Calculated properties

Li2Ca (space group Fd-3m) by r2SCAN -> lattice constant a 8.812 Å; vs experiment: a = 8.856 Å (diffraction)